Simulation summary

- Zn2Cd2STe3 (C2): r²SCAN average electron effective mass 0.11 m_0
- CoAuIn3 (No. 156), P = 6 GPa: HSE DOS within ~0.2 eV of E_F 0.247 states/eV per atom
- In3Ga3SSe5 (No. 8): r2SCAN+D3(BJ) smallest first-neighbour distance of sulfur 2.362 Å, largest S–ligand distance in the first coordination shell 2.388 Å
- pyrophyllite dehydroxylate (Al2Si4O11), ε_[010] = -1.5%, uniaxial: r2SCAN+D3(BJ) (remark: without LO-TO splitting) ω_max(Γ) 1147 cm-1
- Rh2CdPb3 (No. 69): TPSS DOS within ~0.2 eV of E_F 0.768 states/eV per atom
- TaNb2AlB8 (No. 191): AM05 average volume per atom 9.0 Å^3/atom
- Ca3La3Rh3PdPt2 (No. 5): HISS theoretical energy gap 0.00 eV
- LiO (No. 136), -3% biaxial strain in (001), no Poisson relaxation: RS-DDH theoretical smallest valence-to-conduction band gap at the same k-point 8.083 eV [expt.: unstrained LiO (P63/mmc): optical gap 3.0 eV (powder, 295 K, UV/Vis diffuse reflectance)]
- Nb4C3 (I4/mmm): HSE DOS within ~0.2 eV of E_F 0.313 states/eV per atom
- KAgHfF6 (No. 149): HSE bulk modulus K 21 GPa
- AlCo2Ga (No. 225): r2SCAN+SOC DOS within ~0.2 eV of E_F 0.491 states/eV per atom
- Ti (No. 191): GFN1-xTB (tight binding) average volume per atom 18.3 Å^3/atom [expt.: Ti (P63/mmc): volume 17.66 Å³/atom (diffraction)]